Computed values

wurtzite AlN (P63mc, #186), (0001) biaxial strain, ε = -0.75% by PBEsol -> computed bandgap energy 4.3 eV [experimental value: unstrained AlN (wurtzite, P63mc): band gap = 6.2 eV (300 K, direct)]
ordered ZnTe0.25Se0.75 (P-43m, #215) by SCAN -> computed bandgap energy 1.5 eV
TiAgPt2 (P-6m2, #187) by vdW-DF2 -> computed bandgap energy 0.0 eV
PbGe (F-43m), on the lattice of SnGe by r2SCAN+SOC -> computed bandgap energy 0.0 eV
GaAl3N4 (I-42m), -4.5% biaxial strain in the (100) plane, other dimensions held by HSE06@PBE -> computed bandgap energy 4.6 eV [experimental value: Al0.75Ga0.25N (alloy, wurtzite, P63mc): band gap = 5.25 eV (film, 300 K, deep-UV photoluminescence)]
delafossite CuGaO2 (R-3m, #166) by BLYP -> computed bandgap energy 0.6 eV [experimental value: band gap = 2.55 eV (powder, optical absorption)]
ordered Mg0.5Cd0.5S (P-4m2, #115), (001) biaxial strain, ε_∥ = +3%, ε_⊥ = 0 by HSE06@PBE -> computed bandgap energy 2.9 eV
KTaO3 (Pm-3m), +1.2% biaxial strain in the (001) plane by r²SCAN -> computed bandgap energy 2.5 eV [experimental value: unstrained KTaO3 (Pm-3m): band gap = 3.4 eV]
zinc-blende BP (F-43m, #216) by HSE03 -> computed bandgap energy 1.8 eV [experimental value: band gap = 2.2 eV (powder, optical spectroscopy)]
bcc Nb, at 3 GPa by WC -> computed bandgap energy 0.0 eV [experimental value: Nb (Im-3m) at ambient pressure: band gap = 0 eV (a metal, no gap)]
perovskite KZnF3, at 6 GPa by PBE0@PBE -> computed bandgap energy 7.4 eV
antifluorite Na2Te, under uniaxial strain of +1.6% in the [110] direction by HSE06@PBE -> computed bandgap energy 2.8 eV
NbCo2Al (P4/mmm, #123) by PBEsol -> computed bandgap energy 0.0 eV
MgAu (P4/nmm, #129), same cell size and shape as TiAu by LDA -> computed bandgap energy 0.0 eV
Li8SO3 (Pm-3m) by LDA -> computed bandgap energy 3.2 eV
RuTi (Pm-3m, #221), same cell size and shape as RuAl by r²SCAN -> computed bandgap energy 0.0 eV [experimental value: unstrained RuTi (B2, Pm-3m): band gap = 0 eV (a metal, no gap)]
Li8Se3O (Pm-3m) by HSE06@PBE -> computed bandgap energy 3.3 eV
TiSiC2 (R3m, #160) by PBEsol -> computed bandgap energy 0.0 eV